Compound & Symmetry & System & Theory & Result & expt. \\
\hline
ReScC$_2$ & P6$_3$/mmc, No. 194 & - & G0W0@r²SCAN & hot-electron lifetime at 2 eV (G0W0) 30.1 fs; λ$_{IMFP}$ of electrons at an energy of 2 eV (G0W0) 12.0 nm; λ$_{IMFP}$ of electrons at an energy of 5 eV (G0W0) 1.1 nm & - \\
face-centered cubic Co(331) slab & - & - & r2SCAN meta-GGA & work function φ 4.62 eV & Co (fcc, Fm-3m): work function 5 eV \\
Al$_3$Mg$_4$ScB$_{16}$ & P6/mmm, No. 191 & spin-orbit: if heavy & r2SCAN meta-GGA & 300 K resistivity of 8-nm-wide square nanowires from r2SCAN, corrected for spin-orbit interaction where applicable 15.7 micro-ohm cm & - \\
La$_2$TeI$_2$ & R$\bar{3}$m, No. 166 & - & r²SCAN+rVV10 & shear modulus G 9 GPa; Young modulus 23 GPa & - \\
ZnBiSrBaO$_6$ & F$\bar{4}$3m, No. 216 & - & r2SCAN meta-GGA & ρ 7.15 g cm⁻³; decomposition energy (negative if stable) 105 meV atom⁻¹; cohesive energy 4.34 eV per atom; DOS at the Fermi level 0.55 per eV per atom & - \\
GaAl4As5 & I-4 & - & HSE06 hybrid DFT & net magnetization 0.00 μ_B/atom & - \\
Cu$_2$SCl & I$\bar{4}$2d, No. 122 & - & r2SCAN meta-GGA & bulk modulus 64 GPa & - \\
In$_3$S$_4$ & Fd$\bar{3}$m, No. 227 & - & r2SCAN meta-GGA & difference in reflectivity between polarization directions at a wavelength of 633 nm 0 points; average interband ε$_2$ from 800 to 2500 nm 2.0; average C$_{abs}$/V of a small sphere in water (λ = 700–1350 nm) 23.6 μm² per μm³; average C$_{abs}$/V of a small sphere in water (λ = 400–700 nm) 2.3 μm² per μm³ & - \\
Ta5Sn2Ge & I4/mcm & gap: HSE06, wavelength: 193, period: 100, width: 30, height: 150 & Meep, on r²SCAN & wire-grid polarizer extinction ratio at 193 nm 27.0 dB; optical transmission through the wire-grid polarizer (WGP) at 193 nm 29 % & - \\
ZnGa2GeN4 & I-4 & - & HSE06 hybrid DFT & E$_{form}$ -0.39 eV per atom & - \\
Ga$_7$ScP$_8$ & F$\bar{4}$3m, No. 216 & - & r²SCANh & E$_{form}$ -0.58 eV per atom & - \\
Au$_6$Pt$_2$Pd$_{19}$O$_{30}$ & Cmmm, No. 65 & - & r2SCAN meta-GGA & atomic volume 13.2 Å^3/atom & - \\
OsSi$_2$S$_2$ & P2$_1$/c, No. 14 & - & r2SCAN meta-GGA & atomic volume 16.1 Å^3/atom & - \\
γ-FeO(OH) & Cmc21 & - & r²SCAN+rVV10 & E$_{form}$ -1.45 eV per atom & formation enthalpy -549.6 kJ/mol (at 298 K, by acid-solution calorimetry) \\
OsSi7 & R-3 & (12-32) surface & r2SCAN meta-GGA & surface energy 1.29 J/m² & - \\
MoNaO$_2$ & P6$_3$/mmc, No. 194 & - & r²SCAN+U & E$_{form}$ -1.96 eV per atom & - \\